DFT results

## YRhGe$_2$ in Cmcm, (131)-oriented surface
r²SCAN results
remark: on (131), next to Rh and Y
energy of H2's fragments side by side in r2SCAN: -0.29 eV

## TaGe in P2$_1$3, (201)-oriented surface
r²SCAN results
surface energy: 2.1 J/m²

## Cs$_2$Rb$_3$Na$_2$Ag$_8$V$_5$O$_{20}$ in I222
r2SCAN+rVV10 results
density-of-states mass of the electrons: 1.91 mₑ
density-of-states mass of the holes: 2.32 mₑ
electrons' least distance to the next band, among the states near their edge: 0.08 eV
electron mass in the lightest direction: 0.90 mₑ
electrons' distance to the next band at their edge: 0.13 eV
holes' least distance to the next band, among the states near their edge: 0.16 eV

## K$_2$CuSiO$_4$ in Pca2$_1$
r²SCAN results
remark: the magnetic order is undecided
net magnetic moment: 0.1 μB per atom

## Cu$_3$WAsSe$_3$ in Cmm2, non-spin-polarized
r²SCAN results
density: 6.54 g/cm³
cohesive energy: 4.01 eV/atom
states at Fermi level: 0.155 per eV per atom

## PbHfO3 in Pbam, neutral O vacancy
r²SCAN results
change of the net moment by a vacancy: 0.00 μB

## AgMg$_6$AlSn$_8$(BO$_3$)$_{16}$ in R$\bar{3}$
r²SCAN results
net magnetic moment: 0.0 μB per atom

## Cs2KSiF7 in P4/mbm
HSE06 results
calculated band gap: 7.7 eV

## Ba$_3$AlO in Imma
SCAN results
remark: the magnetic order is undecided
largest atomic moment: 0.09 μB
magnetisation: 0.00 T
size of the spin polarisation at Fermi level: 0.00 %
lead of parallel spins over the best other order: -3 meV per magnetic atom

## Sr$_3$SiO$_5$ in P4/ncc
PBEsol ΔSCF, scaled to measurement results
estimated energy of Ce³⁺'s lowest 4f-5d absorption: 2.88 eV

## Ca$_2$Mg$_2$ThGe$_3$O$_{12}$ in I4$_1$/acd
r²SCAN results
volume: 12 Å³ per atom

## Hf$_2$GaAl in P2$_1$/c, (010)-oriented surface
r²SCAN results
surface energy: 1.8 J/m²

## diamond cubic Si in Fd-3m, (100) surface
HSE06, as a correction to r2SCAN+rVV10 results
ionisation energy by HSE06: 5.37 eV
electron affinity by HSE06: 4.24 eV
experiment: ionisation energy 5.3 eV (diamond, single crystal, (100) face, clean 2x1 reconstructed surface), electron affinity 3.83 eV ((100) face, angle-resolved UPS)

## Zr$_3$CuN in Cmcm, (130)-oriented surface
r²SCAN results
work function: 3.7 eV

## La$_2$GaAlO$_6$ in R$\bar{3}$, neutral O vacancy
r²SCAN results
change of the net moment by a vacancy: 0.00 μB

## Ti$_{13}$W$_2$O$_{32}$ in C2
r2SCAN+rVV10 results
shear modulus: 62 GPa
Young's modulus: 162 GPa